Calculated properties

crystal	space group	case	theory	result	experiment
Al8CoLu2	Cmmm, no. 65	-	GGA-PBEsol	unit-cell parameter a 5.847 Å; unit cell dimension b 5.860 Å; cell parameter along the c axis 10.93 Å	-
TaNbO5	P2/m	W substituting for Nb, 1 in 4	GGA-PBEsol	unit-cell parameter a 3.828 Å; unit cell dimension b 7.706 Å; average distance from the dopant site to its 6 nearest neighbors 1.940 Å; volume change per atom -0.451 %	-
PtPdSi2	P4mm	-	GGA-PBE	unit-cell parameter a 3.424 Å; cell parameter along the c axis 4.995 Å	-
BaO3Zr	I4/mcm, no. 140	point defect Cl_O (site 1 of 2), substitution level 1/18	GGA-PBEsol	unit-cell parameter a 5.927 Å; cell parameter along the c axis 8.652 Å; average distance from the dopant site to its 2 nearest neighbors 2.497 Å; volume change per atom 3.336 %	-
In6SSe2Te3	P3m1, no. 156	point defect Pb_In (site 2 of 6), substitution level 1/24	PBE+D3(BJ)	unit-cell parameter a 4.185 Å; cell parameter along the c axis 25.26 Å; average distance from the dopant site to its 4 nearest neighbors 2.889 Å; volume change per atom 0.877 %	-
B2 IrAl	Pm-3m	Zn substituting for Al, 1 in 16	r²SCAN	unit-cell parameter a 2.994 Å; average distance from the dopant site to its 8 nearest neighbors 2.619 Å; volume change per atom -0.066 %	-
Ba2GeSe2Te2	P21/m	-	r²SCAN	unit-cell parameter a 7.516 Å; unit cell dimension b 7.264 Å; cell parameter along the c axis 9.369 Å; calculated density 5.199 g/cm^3; mean nearest-neighbour (NN) spacing 2.702 Å; conventional-cell β 108.2 deg	a = 7.321, b = 7.191, c = 9.285 Å (diffraction structure determination, on the paper's own axes)
H6Na2O10SSe	P1, no. 1	point defect Hg_Na (site 1 of 2), substitution level 1/4	r²SCAN	unit-cell parameter a 5.637 Å; unit cell dimension b 5.689 Å; cell parameter along the c axis 8.182 Å; average distance from the dopant site to its 6 nearest neighbors 2.670 Å; volume change per atom 4.718 %	-
GeSb2Te4	R3m, no. 160	-	r²SCAN+rVV10	unit-cell parameter a 4.247 Å; cell parameter along the c axis 42.01 Å; calculated density 6.273 g/cm^3; mean nearest-neighbour (NN) spacing 2.970 Å; average interlayer spacing 14.00 Å	GeSb2Te4 (stable, layered, R-3m): density = 6.467 g/cm³ (calculated from lattice parameters)
CHf2N4Zr3	R-3m, no. 166	-	r²SCAN	unit-cell parameter a 3.241 Å; cell parameter along the c axis 39.68 Å	-
ordered Sn0.125Si0.875C	R3m, no. 160	point defect N_C (site 7 of 8), with 4.17% nitrogen	GGA-PBEsol	unit-cell parameter a 3.132 Å; cell parameter along the c axis 61.88 Å; average distance from the dopant site to its 4 nearest neighbors 2.018 Å; volume change per atom -0.555 %	-
GeBi2Sb2Te7	P3m1	In substituting for Sb (site 1 of 2), 1 in 6	rVV10	unit-cell parameter a 4.411 Å; cell parameter along the c axis 24.04 Å; average distance from the dopant site to its 6 nearest neighbors 3.120 Å; volume change per atom -0.206 %	-
SnGe2N4	Imma	O substituting for N (next to 3 Ge and 1 Sn), 1 in 16	GGA-PBEsol	unit-cell parameter a 6.005 Å; unit cell dimension b 6.138 Å; cell parameter along the c axis 8.519 Å; average distance from the dopant site to its 4 nearest neighbors 2.132 Å; volume change per atom 1.557 %	-
2H-MoS2	P63/mmc, no. 194	point defect P_S, +1.5% (0001) epitaxial strain, dopant fraction 1/16	PBE+D3(BJ)	unit-cell parameter a 3.195 Å; cell parameter along the c axis 11.80 Å; average distance from the dopant site to its 3 nearest neighbors 2.415 Å; volume change per atom -1.746 %	-
Ge	P43212	In substituting for Ge (site 2 of 2), 1 in 24	GGA-PBE	unit-cell parameter a 6.073 Å; cell parameter along the c axis 7.071 Å; average distance from the dopant site to its 4 nearest neighbors 2.718 Å; volume change per atom 1.330 %	-
AsBiLi2O6	R3, no. 146	point defect Sn_As, substitution level 1/4	GGA-PBEsol	unit-cell parameter a 5.243 Å; cell parameter along the c axis 14.25 Å; average distance from the dopant site to its 6 nearest neighbors 2.082 Å; volume change per atom 2.858 %	-